Computed values

DFT (PBEsol) gives ordered Ge0.5Sn0.5S0.75Se0.25 (Pm) (under an applied pressure of 2 GPa) a lattice constant a of 6.735 Å, a lattice constant b of 3.901 Å, a lattice constant c of 6.899 Å, a density of 5.414 g/cm³, a mean distance to the nearest neighbour of 2.647 Å and a shortest distance from S to its first shell of neighbours of 2.527 Å.
SevenNet-0 (machine-learned potential) predicts that HMnO2 (Pmn2_1) (remark: not the ground state) has a volume of 8.9 Å³ per atom. Measurements on HMnO2 (Pnma) find a volume of 8.72 Å³/atom (diffraction).